[r2SCAN+U] K2Fe(SeO3)2 (space group No. 166): theoretical minimum direct band gap = 3.32 eV
[GW (G₀W₀@r2SCAN)] CdIn2S4 (space group Fd-3m), start: r²SCAN: theoretical bandgap energy = 2.4 eV; vs measured: band gap = 2.3 eV (thiospinel, powder, UV-vis/NIR diffuse reflectance)
[the Bethe-Salpeter equation (on r2SCAN's bands)] Ba3Sn2O6 (space group No. 161), gap: G0W0: Bethe-Salpeter binding energy Eb of the first singlet exciton = 0.620 eV, E(first bright exciton) − E(S1) = 0.000 meV, energy of the first non-dark singlet exciton relative to the lowest singlet = 0.000 meV, total oscillator strength per unit volume of the lowest-energy bright exciton = 0.62 per nm³, first bright exciton's oscillator strength in its most strongly absorbed polarisation = 0.9 per nm³, singlet–triplet energy gap ΔEST = 616.2 meV
[r²SCAN] Ca2Y6SbSe7 (space group No. 166): ratio of the second-largest to the largest principal plasma energy = 1, fraction of incident solar radiation absorbed by a flat surface = 52 %, daylight transmittance at a film thickness of 200 nm = 1 %, localised surface plasmon Q factor (−ε1/ε2) for 555 nm light = 0.00, reflectance R at λ = 555 nm = 20 %, polarised reflectance contrast ΔR at 555 nm = 13 points
[r2SCAN+rVV10] KIrSe2 (space group No. 166): volumetric mass density = 7.19 g/cm³, decomposition energy ΔEd (compound minus competing phases) = -12 meV/atom, energy of cohesion = 4.24 eV atom⁻¹
[r²SCAN] MgCrRhS4 (space group No. 74), (1 1 0)-oriented surface (remark: may be polar): specific surface energy = 1.0 J m⁻²
[r2SCAN+U] Cu3ScGa2O6 (space group No. 12): theoretical bandgap energy = 2.1 eV
[r2SCAN+DMFT at 600 K with a fixed double counting] Fe4Te5 (space group P2/c), double counting: fixed, bands: r2scan, kelvin: 600: relative resistivity variation (assumed scattering rate 1/τ → 0.1/τ) = 1 %, paramagnetic PF (DMFT, 600 K) = 1.0 μW/(cm K²), paramagnetic DMFT electronic thermal conductivity at 600 K = 3.4 W m-1 K-1
[r²SCAN] Ra2PbTiO6 (space group No. 38): theoretical bandgap energy = 0.8 eV
[LDA] AlHf7N8 (space group No. 156), compare: mixture: DFT-LDA atomic volume = 11.14 A^3/atom, LDA formation energy = -1.969 eV atom⁻¹
[r²SCAN] Zr8N7 (space group Fm-3m): volumetric mass density = 7.11 g/cm³, decomposition energy ΔEd (compound minus competing phases) = 12 meV/atom, energy of cohesion = 7.10 eV atom⁻¹, N(EF) = 0.44 per eV per atom
[r²SCAN] YIrH6 (space group No. 154), (10-12)-oriented surface: specific surface energy = 0.4 J m⁻²
[linear response in r2SCAN] Nb5Mo3 (space group No. 229), spin-orbit: if heavy: electron-phonon coupling constant λ = 0.47
[r²SCAN] Sr21La6O26 (space group No. 71): heat of formation = -2.9 eV atom⁻¹
[phonons alone in PBEsol, at 300 K] Ti3MoC4 (space group No. 166): electron mean free path at 300 K = 13.0 nm
[HSE06] Cu2Ti3Nb2O12 (space group P-1): theoretical bandgap energy = 1.8 eV